Computed values

At the hybrid DFT (HSE06) level, lead incorporated on the indium sublattice (PbIn) (site 2 of 2) in Al2As5GaIn2 (Cm) (1 in 6) shows a calculated widest gap near the Fermi level of 0.455 eV and a calculated gap between filled and empty levels of 0.000 eV. When Mo0.5W0.5Se2 (monolayer, P63/mmc) is measured, the optical gap is 1.63 eV (monolayer, 12 K, photoluminescence). According to PBE+D3(BJ), MoSe4W (P-3m1) has a calculated widest gap near the Fermi level of 0.758 eV and a calculated gap between filled and empty levels of 0.758 eV. According to HSE03, a neutral Si vacancy in TiSi2O6 (C222) (36-atom cell) has a calculated widest gap near the Fermi level of 4.075 eV and a calculated gap between filled and empty levels of 4.075 eV. At the hybrid DFT (HSE06) level, InN3ScY (P3m1) shows a calculated widest gap near the Fermi level of 2.236 eV and a calculated gap between filled and empty levels of 2.236 eV.